Computed values

MgNiZn (Imma)
functional: PET-OMat-S (machine-learned potential)
V/N: 14.6 A^3/atom

Mg2ZnO3 (P-3m1), +3% biaxial strain in the (0001) plane, other dimensions held
functional: revTPSS
remark: doubtful
reciprocal of the direction-averaged inverse hole effective mass: 1.097 mₑ

zinc germanium arsenide (ZnGeAs<sub>2</sub>) (R3m)
functional: PBE+D3(BJ)
formation energy from the elements: -0.06 eV atom⁻¹
expt.: ZnGeAs2 (I-42d): formation enthalpy -0.19 eV/atom

SnPbGe2 (R3m), +1% uniaxial strain along [0001]
functional: PBE
mean ε<sub>trans</sub>: -0.212 %

wurtzite gallium phosphide (P6<sub>3</sub>mc)
functional: r²SCAN
static ε<sub>r</sub>: 11.1
expt.: GaP (zincblende, F-43m): static permittivity 11.1 (298 K)

Mg<sub>6</sub>ZnO<sub>7</sub> (R-3m), biaxially strained by -2.25% in the (10-10) plane
functional: PBE
reciprocal of the direction-averaged inverse hole effective mass: 1.558 mₑ

calcite-type VBO3 (R-3c), +0.5% biaxial strain in the (0001) plane
functional: revPBE
calculated bandgap: 0.00 eV

tungsten dioxide (WO<sub>2</sub>), 2D sheet
functional: HSE06@PBE
E<sub>vac</sub> − E<sub>VBM</sub>: 6.64 eV

TiTaSi2 (P-6m2)
functional: PBEsol
V/N: 15.1 A^3/atom

Ga<sub>2</sub>NP (P3m1), biaxially strained by +2% in the (0001) plane
functional: PET-OMAD-S (machine-learned potential)
V/N: 16.0 A^3/atom

GeSi<sub>4</sub>C<sub>5</sub> (Cm)
functional: PBE
density: 3.760 g cm⁻³
average nearest-neighbor distance: 1.901 Å
lattice parameter a: 10.38 Å
lattice parameter b: 3.128 Å
lattice parameter c: 7.663 Å
conventional-cell β: 119.5 degrees

ScGe2SbS5 (P3m1)
functional: rev-vdW-DF2
V/N: 21.4 A^3/atom

PtSTe (R3m)
functional: r2SCAN+rVV10
remark: doubtful
DOS near E<sub>F</sub> (about ±0.2 eV): 0.300 states/eV per atom

MnCoPt<sub>6</sub> (P4mm), uniaxial strain ∥ [100]: +0.5%
functional: PBEsol
V/N: 14.3 A^3/atom

rhombohedral Sb (R-3m)
functional: r²SCAN
V/N: 31.5 A^3/atom
expt.: volume 30.20 Å³/atom (diffraction)

Sn<sub>2</sub>S<sub>3</sub>Se (Ima2), +2% equibiaxial strain in (001), other strain components zero
functional: PBEsol
electron band mass: 0.40 mₑ

Ag2CuAl9 (P4/mmm), +2.4% biaxial strain in the (001) plane, other dimensions held
functional: r²SCAN
calculated bandgap: 0.00 eV

wurtzite GaN (P63mc)
functional: LDA
calculated bandgap: 2.12 eV
expt.: band gap 3.4 eV (hexagonal)

HfTi<sub>3</sub>Si<sub>4</sub> (Pm), uniaxial strain ∥ [001]: +2.4%
functional: MACE-MPA-0 (machine-learned potential)
E<sub>strained</sub> − E<sub>unstrained</sub>: 3.875 meV/atom
σ (uniaxial, tension positive): 3.395 GPa

Hg<sub>2</sub>SSe (Cm)
functional: Stillinger-Weber (force field)
K<sub>0</sub>: 59 GPa

rock salt zirconium carbide
functional: PBEsol
DOS near E<sub>F</sub> (about ±0.2 eV): 0.153 states/eV per atom
mean Fermi speed: 5.589 10⁵ m/s
shear modulus (VRH average): 173.1 GPa
modulus of elasticity (Hill average): 417.8 GPa
C<sub>11</sub>: 505.6 GPa
C<sub>12</sub>: 103.8 GPa
expt.: shear modulus 166 GPa (polycrystal, 298 K), Young's modulus 382 GPa (cubic, 293 K), C11 472 GPa (single crystal, 298 K, carbon-deficient, ZrC0.89 to ZrC0.94), C12 98.7 GPa (single crystal, 298 K, carbon-deficient, ZrC0.89 to ZrC0.94)

GeSSe, 2D sheet
functional: r²SCAN
remark: doubtful
E<sub>vac</sub> − E<sub>VBM</sub>: 5.98 eV

Co<sub>6</sub>TiSiGe<sub>5</sub> (P6mm), uniaxial strain ∥ [0001]: +1.5%
functional: PBEsol
DOS near E<sub>F</sub> (about ±0.4 eV): 0.777 states/eV per atom
spin polarisation near the Fermi level: -0.80 %
largest single-site spin moment (m<sub>max</sub>): 0.243 μ_B
E<sub>strained</sub> − E<sub>unstrained</sub>: 3.003 meV/atom
σ (uniaxial, tension positive): 5.297 GPa

AlBN<sub>2</sub> (P3m1)
functional: AM05
reciprocal of the direction-averaged inverse hole effective mass: 0.843 mₑ

Co<sub>3</sub>Ta<sub>2</sub>Si<sub>4</sub> (P-3m1)
functional: LDA
DOS near E<sub>F</sub> (about ±0.2 eV): 0.449 states/eV per atom

Sn<sub>2</sub>BiNbO<sub>6</sub> (P4/mmm)
functional: WC
remark: doubtful: it includes the strain energy of another functional's geometry
formation energy from the elements: -1.37 eV atom⁻¹

Fe2CO (R-3m), spins ferromagnetic
functional: r²SCAN
DOS near E<sub>F</sub> (about ±0.4 eV): 0.756 states/eV per atom
spin polarisation near the Fermi level: -74.62 %
largest single-site spin moment (m<sub>max</sub>): 2.121 μ_B

GeSi<sub>2</sub>O<sub>6</sub> (C2), uniaxial strain ∥ [010]: +0.5%
functional: PBE
E<sub>strained</sub> − E<sub>unstrained</sub>: -0.001 meV/atom
σ (uniaxial, tension positive): 0.339 GPa

niobium phosphide (NbP) (I4<sub>1</sub>md), uniaxial strain ∥ [110]: +1.6%
functional: PET-OMAD-S (machine-learned potential)
V/N: 15.7 A^3/atom

Ba3Zr2O7 (I4/mmm)
functional: PBEsol
V/N: 15.9 A^3/atom

SnSi<sub>4</sub>C<sub>5</sub> (R3m), uniaxial strain ∥ [0001]: +0.8%
functional: GFN1-xTB (tight binding)
reciprocal of the direction-averaged inverse hole effective mass: 1.141 mₑ
E<sub>strained</sub> − E<sub>unstrained</sub>: 0.913 meV/atom
σ (uniaxial, tension positive): 3.137 GPa

VTi<sub>2</sub>C<sub>2</sub>N (P-3m1)
functional: PET-OMAD-S (machine-learned potential)
V/N: 9.3 A^3/atom